Calculated properties

GGA-PBEsol run on ordered Hf0.75Zr0.25Se1.75Te0.25, two-dimensional (2D) nanosheet, both in-plane lattice constants changed by +2.4% finished: electron affinity = 5.02 eV
GGA-PBE run on Ge3Si (P3m1), -1.5% uniaxial strain along [0001], other dimensions held finished: computed band gap = 0.00 eV
GGA-PBE run on Ge2Mn4Si2Tb3 (Immm, orthorhombic) finished: formation energy = -0.41 eV/atom
revPBE run on ordered Sn0.5Ge0.5Se0.25Te0.75 (Cm, monoclinic) finished: formation energy = -0.23 eV/atom
GGA-PBEsol run on Sb (P63/mmc) finished: mean Fermi velocity = 10.61 10⁵ m/s
r²SCAN run on CN2Ti2V (Imm2, orthorhombic) (remark: doubtful: it includes the strain energy of another functional's geometry) finished: formation energy = -1.46 eV/atom
GGA-PBE run on AlBN4Sc2 (Pm, monoclinic) (remark: doubtful: the gap is so narrow that the bands may be inverted) finished: mean electron effective mass = 0.53 m_e
GGA-PBEsol run on Ag9BiInSn (Amm2, orthorhombic), uniaxial strain ∥ [100]: +0.75% finished: longest distance from Ag to its first shell of neighbours = 3.102 Å, mean transverse strain = -0.299 %
PBEsol+U run on ordered Hf0.25Zr0.25Ti0.5O2 (Pm, monoclinic) finished: computed band gap = 3.22 eV
r²SCAN run on C2NbSi (P3m1, trigonal), +2.4% strain along [0001], no Poisson relaxation finished: mean distance to the nearest neighbour = 1.989 Å, shortest distance from C to its first shell of neighbours = 1.918 Å, longest distance from C to its first shell of neighbours = 2.226 Å
PW91 run on SrYCoO4 (Cmcm), Amm2 order with 78% unlike pairs (remark: doubtful) finished: spin polarisation near the Fermi level = -54.07 %, largest spin moment on one atom = 0.814 μB
PBE+D3(BJ) run on SSeV (P3m1, trigonal), (0001) biaxial strain, ε = -1% finished: volume = 17.6 Å³/atom
SevenNet-0 (machine-learned potential) run on CoPd (R-3m, rhombohedral), P = 4.5 GPa finished: volume = 13.1 Å³/atom
GGA-PBEsol run on MoNbPt4W6 (Pm, monoclinic) finished: formation energy = -0.05 eV/atom
BLYP run on GeN2OSi (Cc, monoclinic), +2% strain along [010], no Poisson relaxation finished: computed smallest direct gap = 3.231 eV
GGA-PBE run on MgO3Zn2 (P3m1, trigonal), +1.5% biaxial (0001) strain at constant perpendicular cell length (remark: without LO-TO splitting) finished: highest zone-center phonon frequency = 546 cm-1
mBJ run on ordered Sn0.25Ge0.5Si0.25O2 (Pmmm, orthorhombic), (001) biaxial strain, ε = -0.75% finished: computed band gap = 3.25 eV
GGA-PBE run on Hf5N6Zr (P-62m, hexagonal), uniaxial strain ∥ [0001]: +2.25% finished: mean transverse strain = -0.400 %
GGA-PBEsol run on Sc2SnO5 (Pnma) finished: formation energy = -2.73 eV/atom
r²SCAN run on BaF6Mn (Cmme, orthorhombic) finished: net magnetic moment = 0.38 μB/atom
GGA-PBE run on NaPS3 (C2/m, monoclinic) finished: volume = 25.2 Å³/atom
GGA-PBE run on NbO4Sc (P-4m2, tetragonal), P = 5 GPa finished: computed band gap = 1.90 eV; vs expt.: NbO4Sc (P2/c): optical gap = 4.8 eV (from a fit with excitons, not a Tauc plot, at room temperature, by diffuse reflectance, on a powder)
rigid-ion Morse (force field) run on ordered Ba0.5Sr0.5ZrO3 (Fm-3m, cubic) finished: volume = 14.6 Å³/atom
HSE06 run on ZrS2 (I-42d) finished: computed smallest direct gap = 3.129 eV
GGA-PBEsol run on tetragonal BaTiO3 (P4mm), +1.5% biaxial strain in the (100) plane (remark: doubtful) finished: hole mass (harmonic mean over directions) = 1.200 m_e
PBE0@PBE run on Al2BiLuO6 (Fm-3m, cubic), P = 6 GPa finished: computed band gap = 4.79 eV
PW91 run on NbO4Y (P-4m2, tetragonal) (remark: doubtful: it includes the strain energy of another functional's geometry) finished: formation energy = -3.01 eV/atom
HSE06@PBE run on α-quartz O2Si, (0001) biaxial strain, ε = -1.5% finished: computed band gap = 7.61 eV; vs expt.: unstrained O2Si (quartz, P3121): band gap = 9.0 eV (approximate)
GGA-PBE run on C15 Al2Lu finished: formation energy = -0.49 eV/atom
GGA-PBEsol run on body-centered cubic Nb finished: bulk modulus = 183 GPa; vs expt.: bulk modulus = 170.2 GPa (298 K, isothermal)
PET-MAD-S 1.6 (machine-learned potential) run on ordered In0.5Ga0.5Sb0.5As0.5 (P3m1, trigonal) finished: formation energy = -0.30 eV/atom
SevenNet-0+D3(BJ) (machine-learned potential) run on ordered Al0.5In0.5GaO3 (P-3m1, trigonal) finished: bulk modulus = 186 GPa